Benchmark for NaBC6H3F5 (P21)

Volume. Calculations give 10.82 Å³/atom with r2SCAN+rVV10. In the lab it is 11.77 Å³/atom (173 K, diffraction).